DFT results

| Crystal | Symmetry | Theory | Volume [Å³/atom] | measured |
|---|---|---|---|---|
| Sr(VO)₂(PO₄)₂ | Fdd2 | HSE06 | 11.5 | volume 11.50 Å³/atom (293 K, diffraction) |